First-principles data

r2SCAN run on zinc-blende CdTe in F-43m finished: unit cell dimension a = 6.558 Å, ρ = 5.652 g/cm3, ⟨d_NN⟩ = 2.840 Å, distance from tellurium to the closest atom in its first coordination shell = 2.840 Å, maximum first-shell Te–neighbour separation r_max = 2.840 Å; vs measured: a = 6.482 Å (zinc blende), density 5.8569 g/cm³ (sphalerite, 298 K, X-ray density)
HSE06 run on SrPbSn2O6 in R3, +0.8% uniaxial strain along [0001] finished: calculated bandgap = 3.7 eV
PBEsol run on CaLaPd2As2 in P-3m1 finished: bulk modulus B = 86 GPa
MACE-MPA-0 (machine-learned potential) run on stannite-type Cu2CdSnTe4, -0.8% uniaxial strain along [001] finished: strain energy = 0.161 meV atom⁻¹, axial stress under uniaxial loading (tensile positive) = -0.203 GPa
SCAN+rVV10 run on CdGe2SeTe2 in P3m1 finished: ΔE_f = -0.2 eV atom⁻¹
DSH run on wurtzite ZnTe in P63mc, +3.6% shear strain between [11-20] and [0001] finished: calculated bandgap = 2.5 eV; vs measured: ZnTe (P63mc): band gap 2.3 eV (nanostructure, micro-photoluminescence of single nanowires at room temperature)
r2SCAN run on Ga4As2PSb in I-4 finished: cell volume per atom = 23 A^3/atom
PBEsol+DMFT run on TaNbAsP in Imm2 finished: largest local d moment surviving at long times in the paramagnet = 0.000 μB, largest instantaneous d-shell magnetic moment = 1.719 μB, m*/m_band = 1.046